Calculated properties

r²SCAN+SOC gives inverse perovskite InNSc3 (-2.4% uniaxial strain along [110]) a mean atomic volume of 17.4 Å³ per atom. As measured, unstrained InNSc3 (Pm-3m) has a volume of 17.60 Å³/atom (diffraction).

r2SCAN gives Ga5N4As (I-4m2) (on the lattice of Al5N4As) (remark: without LO-TO splitting) a highest optical phonon frequency at Γ of 694 1/cm.

r2SCAN gives Ge2Si2TaTi3 (Pm) a ρ_calc of 7.077 g/cm³, a mean nearest-neighbour (NN) spacing of 2.510 Å, a lattice constant a of 5.061 Å, a unit-cell edge length b of 3.653 Å, a c lattice constant of 7.131 Å and a β angle of the conventional unit cell of 110.6 deg.

SCAN+rVV10 gives CaScSe2 (calcium scandium selenide) (P4/mmm) (on the lattice of CaYSe2) a density of states within about 0.2 eV of the Fermi energy of 0.474 states/eV per atom and an average Fermi velocity of 5.036 10⁵ m/s.

r2SCAN gives O6Pb2SbY (C2/m) a lowest zone-center optical phonon frequency (negative if imaginary) of -40.22 1/cm, an ε_∞ (isotropic average) of 5.288 and an orientationally averaged refractive index in the long-wavelength limit of 2.300.

LDA+SOC gives CsBe2Cl5 (cesium beryllium chloride) (C2) (remark: doubtful) a hole effective mass (harmonic mean over directions) of 1.450 m_0.

LDA gives Sc2N (scandium nitride) (P63mc) a mean atomic volume of 15.2 Å³ per atom.

PET-MAD-S 1.6 (machine-learned potential) gives WGe2 (tungsten germanide) (I4/mmm) (-0.5% uniaxial strain along [110]) a lowest zone-center optical phonon frequency (negative if imaginary) of 167.6 1/cm.

r2SCAN gives C49 HfSi2 (remark: without LO-TO splitting) a highest optical phonon frequency at Γ of 456 1/cm.

HSE06 predicts that wurtzite MgSe has a calculated VBM–CBM gap of 3.67 eV. In experiments on MgSe (zinc blende, F-43m), the band gap is 4.05 eV (300 K).

BLYP gives BaSr2Mg intermetallic (P4/mmm) a mean atomic volume of 50.1 Å³ per atom.

PBEsol gives W4PdSi5 (tungsten palladium silicide) (P4/mmm) (remark: without LO-TO splitting) a highest optical phonon frequency at Γ of 310 1/cm.

PBEsol gives B3 MgTe (+0.8% biaxial strain in the (001) plane) a static relative permittivity of 8.0. When unstrained MgTe (β, wurtzite, P63mc) is measured, the static permittivity is 6.1.

r²SCAN+SOC predicts that Zr5Si (zirconium silicide) (Cmmm) (on the lattice of Ta5Si) has a density of states within about 0.2 eV of the Fermi energy of 1.108 states/eV per atom.

HSE06 predicts that Cd2Cu4GeS8Si (Pm) (remark: without LO-TO splitting) has a highest optical phonon frequency at Γ of 518 1/cm.

PBEsol+DMFT gives Ba2TiSnSe6 (barium titanium tin selenide) (Fm-3m) a calculated VBM–CBM gap of 0.00 eV.

optB88-vdW predicts that I2Pb2Te (R-3m) (remark: without LO-TO splitting) has a highest optical phonon frequency at Γ of 112 1/cm.

AM05 gives MgHgSiGeP4 (I-4) a CBM effective mass of 0.83 m_0.

HSE06 gives wurtzite CdSe (-0.5% biaxial strain in the (10-10) plane) a calculated VBM–CBM gap of 1.58 eV. Experimentally, unstrained CdSe (α, P63mc) has a band gap of 1.74 eV (298 K).

PBEsol+D3 predicts that SrS3 (strontium sulfide) (Aea2) has a mean atomic volume of 23.6 Å³ per atom.

Stillinger-Weber (force field) predicts that Cd6S5Se (C222) has a Voigt–Reuss–Hill shear modulus of 39.63 GPa, a Young's modulus (Voigt–Reuss–Hill average) of 97.35 GPa, a ν_H of 0.228, an isotropic aggregate V_P of 4.745 km/s, a transverse wave speed c_T in a polycrystalline solid of 2.816 km/s and a θ_D from elastic constants of 316.2 K.

HISS gives BaSr2Cd intermetallic (I4/mmm) a calculated VBM–CBM gap of 0.00 eV.

PBEsol gives In2Mg (C2/m) a lowest zone-center optical phonon frequency (negative if imaginary) of 54.41 1/cm.

r2SCAN predicts that chalcopyrite CuAlS2 (I-42d) (+1.5% biaxial strain in the (110) plane) has a lowest zone-center optical phonon frequency (negative if imaginary) of 80.81 1/cm.